ordered Zn0.5Cd0.5TlF3 (P4/mmm), under 3 GPa pressure; LDA; V/N: 14.2 A^3/atom
Co1 Ga1 Lu1 O4 (Cm), under 3 GPa pressure; HSE06; V/N: 11.8 A^3/atom
Bi2 Fe1 O8 Rh1 (Cmmm); PBEsol (remark: doubtful); V/N: 12.1 A^3/atom
PtFe6Ni7 (P4/mmm), at 4.5 GPa; PET-OMat-S (machine-learned potential); V/N: 11.3 A^3/atom
Ag3 Nb1 Pd1 Pt1 (Pm), Pm configuration; PBEsol; V/N: 16.0 A^3/atom
K3TaSeTe3 (R3m), -1% uniaxial strain along [0001]; MACE-MPA-0 (machine-learned potential); V/N: 39.5 A^3/atom
B4 N5 Sc1 (I-4); HSE06; V/N: 7.1 A^3/atom
In2 Ni5 (Cccm), (001)-plane biaxial strain: -3%; HSE06; V/N: 13.0 A^3/atom
Al1 Bi1 Ga1 N1 (P3m1); OFR2; V/N: 19.5 A^3/atom
ordered Ta0.25Nb0.75O2F (Pmm2); r2SCAN; V/N: 15.2 A^3/atom
ZrSe3 (P21/m), +2% biaxial strain in the (001) plane; GFN1-xTB (tight binding); V/N: 22.5 A^3/atom [experiment: unstrained ZrSe3 (P21/m): volume = 23.89 Å³/atom (diffraction)]
Co2 Fe3 Mn1 Ni2 (Amm2), under 20 GPa pressure; MACE-MPA-0 (machine-learned potential); V/N: 10.3 A^3/atom
Ba5 O1 S1 Sb2 (P4/mmm); PBEsol+D3(BJ); V/N: 34.1 A^3/atom
Au1 Br1 S2 (C222_1); r²SCAN+rVV10; V/N: 25.9 A^3/atom
Co2 Ni1 Zr2 (Immm), (001)-plane biaxial strain: -1.6%; EAM (force field); V/N: 14.8 A^3/atom
C1 Cr1 Fe2 Sc1 (P4/mmm); PET-OMat-S (machine-learned potential); V/N: 11.7 A^3/atom
Ba2 Br1 K1 O6 (Fm-3m); PBEsol; V/N: 14.8 A^3/atom
C8H14O4 (P1), at 2 GPa; rVV10; V/N: 7.3 A^3/atom [experiment: C8H14O4 (P1) at ambient pressure: volume = 8.53 Å³/atom (296 K, diffraction)]
Ge1 Se3 Zn1 (R-3); PBEsol (remark: doubtful: it relaxed to a cell whose proportions differ from the given one's by over 8%); V/N: 22.2 A^3/atom
Fe2 La1 O12 Sr3 Ta2 (P1), antiferromagnetic order between adjacent (001) planes; r2SCAN; V/N: 12.7 A^3/atom
InTeBr (C2/m); rev-vdW-DF2; V/N: 32.4 A^3/atom [experiment: InTeBr (P21/c): volume = 34.31 Å³/atom (diffraction)]
As1 Ni5 V1 (P4/mmm); PET-OMat-S (machine-learned potential); V/N: 12.2 A^3/atom
ordered In0.6Al0.4N (C2/m); PET-OMAD-S (machine-learned potential); V/N: 10.9 A^3/atom
H1 La1 S1 (P-6m2), under 9 GPa pressure; MACE-MPA-0 (machine-learned potential); V/N: 16.5 A^3/atom
C1 Cu1 N2 (R-3m); r2SCAN; V/N: 10.1 A^3/atom [experiment: C1 Cu1 N2 (Cmcm): volume = 10.86 Å³/atom (diffraction)]
Au3 Co1 Sn4 (P-3m1); PBEsol; V/N: 20.6 A^3/atom
MnCo3 (P63/mmc); r2SCAN; V/N: 11.6 A^3/atom
B20 PtAl (P213), +0.5% uniaxial strain along [110]; r²SCAN+SOC; V/N: 14.5 A^3/atom
Ni2 Pd1 Pt2 Ru1 (I4mm); r2SCAN (remark: doubtful); V/N: 13.5 A^3/atom
Co1 Ni1 Si4 (Pmmn), (100)-plane biaxial strain: +3%; WC; V/N: 13.2 A^3/atom
Cu6 Ta1 Ti2 (P6/mmm); PET-OMAD-S (machine-learned potential); V/N: 13.0 A^3/atom
Be1 Cd1 Pb2 Se4 (P3m1); PET-OMat-S (machine-learned potential); V/N: 30.5 A^3/atom